DFT-r2SCAN gives Ba4 O8 Si1 Sn1 in Pm a conduction-band effective mass of 0.58 m₀.
HLE16 gives lead metatantalate in P4/mmm (uniaxial strain ε = +2.25% along [001]) an ε∞ (isotropic average) of 5.908, a directionally averaged long-wavelength refractive index of 2.431 and a Δn (ne − no) of -0.047.
DFT-r2SCAN predicts that Ca1 Se3 Te1 Zn3 in R3m has a lowest Γ-point phonon frequency excluding acoustic modes (imaginary reported as negative) of 15.67 cm-1.
DFT-HSE06 predicts that Al4 Sc1 Zr1 in F-43m (using the ScZrGa₄ cell parameters) has a calculated energy band gap of 0.00 eV.
DFT-r2SCAN gives Ga4AlP4As in Imm2 (+0.8% biaxial strain in the (010) plane) a longest Ga–neighbour distance in the first coordination sphere of 2.439 Å and an εzz (z normal to the (010) plane) of -0.405 %.
DFT-HSE06 predicts that Hg1 O6 Ti2 Zn1 in R3 has a calculated energy band gap of 3.97 eV.
PET-MAD-S 1.6 (machine-learned potential) gives Al2 In3 N4 Sb1 in R3m an E_f of -0.45 eV/atom.
vdW-DF3-opt2 gives BaLaTeS in C2/m a V/N of 32.4 A^3/atom.
GW (G0W0 from r²SCAN) gives Cs1 Na1 P2 Zn2 in P-3m1 a calculated energy band gap of 1.43 eV.
MACE-MPA-0 (machine-learned potential) gives As1 Nb1 P2 Ta2 in Amm2 (uniaxial strain ε = -2% along [001]) a lowest Γ-point phonon frequency excluding acoustic modes (imaginary reported as negative) of 92.69 cm-1.
DFT-r2SCAN predicts that Br2 Cl4 Rb2 Ti1 in I4/mmm has a lowest Γ-point phonon frequency excluding acoustic modes (imaginary reported as negative) of 24.06 cm-1.
DFT-HSE06 gives Cu2 La1 P2 Sr1 in P-3m1 a DOS within ~0.2 eV of EF of 0.308 states/eV per atom.
MACE-MPA-0+D3(BJ) (machine-learned potential) gives Cs2TiSe3 in Cmcm a V/N of 34.4 A^3/atom.
DFT-HSE06 gives As4 Be1 Cd1 Sn2 in I-42m a V/N of 24.9 A^3/atom.
DFT-r2SCAN gives Ta3Ti2 in I4/mmm a DOS within ~0.2 eV of EF of 1.864 states/eV per atom, a direction-averaged ωp of 6.093 eV, an ωp (basal plane) of 6.504 eV, an unscreened plasma frequency along c of 5.172 eV, a product of resistivity and electron mean free path, averaged over directions of 5.206 10⁻¹⁶ Ω m² and a ρ0λ within the basal plane of 4.538 10⁻¹⁶ Ω m².
r²SCAN+D3(BJ) gives In1 S2 Sb3 Se2 Te2 in Cm a mean bond length between the In site and its 4 nearest neighbours of 2.716 Å.
GAM gives Pb5 S1 Se4 in C2/m an E_f of -0.45 eV/atom.
PET-OMat-S+D3(BJ) (machine-learned potential) predicts that Ga2 S1 Se1 in Cm has an E_f of -0.58 eV/atom.
DFT (LDA) predicts that vanadium disulfide in R-3m (-1.6% (0001) biaxial strain) has a DOS within ~0.2 eV of EF of 0.696 states/eV per atom, a mean Fermi speed of 3.256 10⁵ m/s, an elastic strain energy of 5.661 meV atom⁻¹ and an average in-plane normal stress (+ tensile, − compressive) of -3.737 GPa.
GFN1-xTB (tight binding) gives Mo3S3Se2Te in P3m1 (remark: doubtful: it relaxed to a cell whose proportions differ from the given one's by over 8%) a directional harmonic mean hole mass ⟨1/mh*⟩⁻¹ of 0.900 m₀, an isotropic shear modulus μ (Hill approximation) of 32.96 GPa, an aggregate Young's modulus Y (VRH) of 82.44 GPa, an elastic tensor component C11 of 144.5 GPa and an elastic tensor component C12 of 22.93 GPa.
optB86b-vdW gives IrCoGeSi in Pmn21 an E_f of -0.41 eV/atom.
AM05 gives Mg5 O7 Zn2 in I4/mmm (at 10 GPa) a calculated energy band gap of 2.90 eV.
PET-OMat-S (machine-learned potential) predicts that Cu1 Sc1 Se2 in P4/mmm has a V/N of 19.6 A^3/atom.
r²SCAN+D4 predicts that K2NiF4-type Ca2SiO4 in I4/mmm (+2% biaxial strain in the (100) plane, other dimensions held) (remark: without LO-TO splitting) has a highest-frequency Γ mode without LO–TO splitting of 740 cm-1.
PBEsol+DMFT gives Co8 Pt1 Rh1 in P4/m a largest lasting magnetic moment of any d shell in the paramagnetic regime of 0.934 μB, a maximum equal-time d-shell moment of 1.687 μB and a quasiparticle mass enhancement 1/Z of 2.472.
MACE-MPA-0 (machine-learned potential) gives Al1 N6 Sc2 Y3 in C2/m an E_f of -1.56 eV/atom.
DFT-HSE06 predicts that Mg4CuZn in I422 has a V/N of 19.1 A^3/atom.
DFT-r2SCAN gives silicon carbide in P4₂/mnm (+0.8% (001) biaxial strain) a V/N of 10.9 A^3/atom. Measurements on unstrained SiC (R3m) find a volume of 10.35 Å³/atom (diffraction).
HSEsol predicts that Bi1 Ca1 Cd1 Na1 in F-43m has a calculated minimum vertical band gap of 0.318 eV.
DFT-r2SCAN gives ZnAl4P4S in R3m (on the lattice of ZnGa4P4S) (remark: without LO-TO splitting) a highest-frequency Γ mode without LO–TO splitting of 488 cm-1.
DFT (LDA) predicts that La6 O2 Sn3 in I4/mmm has a calculated energy band gap of 0.00 eV.
MACE-MPA-0+D3(BJ) (machine-learned potential) predicts that Ba2 Bi1 La1 O6 in Fm-3m has a lowest Γ-point phonon frequency excluding acoustic modes (imaginary reported as negative) of -143.3 cm-1.